[DFT-PBEsol] MgRh2Zn2 [P4/mbm]: electronic density of states near the Fermi level (within about 0.2 eV) = 0.347 states/eV per atom, VRH shear modulus G = 56.05 GPa, Hill Young's modulus E_H = 149.3 GPa, c11 = 193.9 GPa, c12 = 117.5 GPa, c13 = 120.5 GPa
[DFT-r2SCAN] Pd₅Mo [#65], (010) slab, slab thickness = 17.4 Å: electronic density of states near the Fermi level (within about 0.2 eV) = 0.851 states/eV per atom
[WC] C54 TiGe2 [Fddd], (001) surface, 6.5 Å film: electronic density of states near the Fermi level (within about 0.2 eV) = 1.054 states/eV per atom
[DFT-HSE06] Ta2W3Mo4 [P-3m1] (remark: doubtful): electronic density of states near the Fermi level (within about 0.2 eV) = 0.292 states/eV per atom
[r2SCAN+rVV10] 1T-tantalum ditelluride [#164], two-dimensional (2D) nanosheet, 4 ML: electronic density of states near the Fermi level (within about 0.2 eV) = 0.587 states/eV per atom
[DFT-PBEsol] Al₃Ga₂Ag [#12], (010) slab, slab thickness = 4.3 Å (remark: doubtful): electronic density of states near the Fermi level (within about 0.2 eV) = 0.444 states/eV per atom
[DFT-PBEsol] triiron silicide (Fe₃Si) [#194], (0001) slab, slab thickness = 8.1 Å: electronic density of states near the Fermi level (within about 0.2 eV) = 1.150 states/eV per atom, spin polarisation of the electronic states near the Fermi level = -6.58 %, maximum local spin moment = 2.011 μB, magnetocrystalline anisotropy per atom (positive favours an easy axis over an easy plane) = 0.154 meV atom⁻¹, E_MCA/A of the film (> 0 for easy axis) = 1.895 mJ/m², orbital magnetic moment μ_L of the most magnetic species = 0.048 μB
[optPBE-vdW] SmPdZn [P-62m]: electronic density of states near the Fermi level (within about 0.2 eV) = 2.734 states/eV per atom, spin polarisation of the electronic states near the Fermi level = 85.07 %, maximum local spin moment = 5.461 μB
[DFT-HSE06] Sc3BiTe2 [I4/mmm], (100) surface, 8.3 Å film: electronic density of states near the Fermi level (within about 0.2 eV) = 0.584 states/eV per atom
[DFT-r2SCAN] Co₂Sc₂Si [#15], (010) slab, slab thickness = 10.0 Å: electronic density of states near the Fermi level (within about 0.2 eV) = 0.762 states/eV per atom
[r2SCAN+D3(BJ)-ATM+SOC] SnAg₃Mg₄ [#166]: electronic density of states near the Fermi level (within about 0.2 eV) = 0.271 states/eV per atom
[DFT-PBEsol] Al₅Co₄Ta [#123]: electronic density of states near the Fermi level (within about 0.2 eV) = 0.488 states/eV per atom, VRH shear modulus G = 113.5 GPa, Hill Young's modulus E_H = 282.9 GPa, c11 = 323.9 GPa, c12 = 112.3 GPa, c13 = 133.0 GPa
[BLYP] Sc3TiIr4 [P4/mmm]: electronic density of states near the Fermi level (within about 0.2 eV) = 0.472 states/eV per atom
[DFT (LDA)] CaRuO3, (001) film, about 8 Å thick: electronic density of states near the Fermi level (within about 0.2 eV) = 0.695 states/eV per atom, spin polarisation of the electronic states near the Fermi level = -8.35 %, maximum local spin moment = 1.106 μB
[MGGAC] D03 Fe₃Ge: electronic density of states near the Fermi level (within about 0.2 eV) = 0.865 states/eV per atom, ⟨v_F⟩ = 3.313 10⁵ m/s, spin polarisation of the electronic states near the Fermi level = -59.62 %, maximum local spin moment = 2.707 μB [lab value: Fe3Ge (Pm-3m): ordered moment = 2.2 μB (for Fe, by magnetisation measurements)]
[r2SCAN+SOC] LaMg₅Sr₄ [#123]: electronic density of states near the Fermi level (within about 0.2 eV) = 0.929 states/eV per atom
[r2SCAN+rVV10] PdFeP [#129]: electronic density of states near the Fermi level (within about 0.2 eV) = 0.845 states/eV per atom
[DFT-r2SCAN] AlAuTi [#187], (112̄0) slab, slab thickness = 10.9 Å: electronic density of states near the Fermi level (within about 0.2 eV) = 0.961 states/eV per atom
[vdW-DF-C09] Ag₂AuS₂ [#139], (101) slab, slab thickness = 3.6 Å: electronic density of states near the Fermi level (within about 0.2 eV) = 0.319 states/eV per atom
[HISS] Pt₂Nb [#71], (110) slab, slab thickness = 4.6 Å: electronic density of states near the Fermi level (within about 0.2 eV) = 0.418 states/eV per atom
[DFT (LDA)] RbAgInCl6 [C2], (100) surface, 6.9 Å film: electronic density of states near the Fermi level (within about 0.2 eV) = 0.614 states/eV per atom
[PBEsol+SOC] cobalt (Co), (0001)-oriented slab, ~10 Å thick, outermost Co replaced by Ir: electronic density of states near the Fermi level (within about 0.2 eV) = 1.086 states/eV per atom, maximum local spin moment = 1.641 μB, largest magnitude of the atomic orbital moment μ_L = 0.070 μB
[DFT-PBEsol] AgRuZrSc [#99]: electronic density of states near the Fermi level (within about 0.2 eV) = 0.848 states/eV per atom, ⟨v_F⟩ = 3.397 10⁵ m/s, VRH shear modulus G = 39.53 GPa, Hill Young's modulus E_H = 107.1 GPa, c11 = 206.7 GPa, c12 = 75.84 GPa
[DFT-PBEsol] TaMo3C2N2 [P-6m2], (11-20) surface, 4.3 Å film: electronic density of states near the Fermi level (within about 0.2 eV) = 0.646 states/eV per atom